DFT results

SCAN run on InY3Al2N6 in P3m1 finished: electron effective mass m* = 0.25 m_e
LDA run on Zr2HfTiO8 in P1 finished: average volume per atom = 10.8 A^3/atom
PET-OMAD-S (machine-learned potential) run on monoclinic Ag3Cu3Sn2 in Pm, +1.5% uniaxial strain parallel to [010] finished: E_strain = 0.630 meV/atom, longitudinal stress in uniaxial tension (+) or compression (−) = 0.953 GPa
PBE run on tetragonal Nb9Ni4Ge in I4/mcm finished: average volume per atom = 15.9 A^3/atom
PBEsol run on orthorhombic LiC in Immm, (010) biaxial strain, ε = +2% (remark: without LO-TO splitting) finished: highest-frequency Γ mode without LO–TO splitting = 1886 cm^-1 [experiment: unstrained LiC (Immm): highest zone-centre phonon = 1872 cm⁻¹ (powder, Raman at room temperature)]
PET-OMat-S (machine-learned potential) run on La2FeAlO6 in R-3 finished: modulus of rigidity (Hill average) = 91.93 GPa, isotropic Young's modulus in the Voigt–Reuss–Hill (VRH) scheme = 195.8 GPa, stiffness matrix element C11 = 194.2 GPa, stiffness matrix element C12 = 16.29 GPa, stiffness matrix element C13 = 7.46 GPa, stiffness matrix element C33 = 225.5 GPa
SCAN run on cubic LiRhAl2 in Fm-3m finished: ΔHf = -0.87 eV atom⁻¹
LDA run on monoclinic ScGa2AlO6 in Cm, (001) biaxial strain, ε = +1.5% finished: average volume per atom = 10.7 A^3/atom
PBEsol run on rhombohedral K4HgP2 in R-3m finished: average volume per atom = 34.9 A^3/atom [experiment: volume = 35.78 Å³/atom (diffraction)]
HSE06@PBE run on GeSb2Se2Te2, two-dimensional structure finished: theoretical minimum vertical band gap = 1.013 eV
PET-MAD-S 1.6 (machine-learned potential) run on monoclinic Cs5RbBr6 in P2/m (remark: without LO-TO splitting) finished: highest-frequency Γ mode without LO–TO splitting = 98 cm^-1
rev-vdW-DF2 run on hexagonal TiMo3S8 in P-6m2, (0001) biaxial strain, ε = -2% finished: average volume per atom = 17.7 A^3/atom
SCAN run on trigonal CSi3O8 in P3m1 finished: electron effective mass m* = 0.59 m_e
PET-OMat-S (machine-learned potential) run on monoclinic PtRu3GeSi3 in Pm finished: ΔHf = -0.53 eV atom⁻¹
PBE run on ZrTiSi2 in Pmc21, -0.5% uniaxial strain along [001] finished: D(E) averaged from about 0.2 eV below to about 0.2 eV above EF = 0.289 states/eV per atom
PBE run on tetragonal ScYAl2O6 in P4/mmm finished: theoretical VBM–CBM gap = 1.82 eV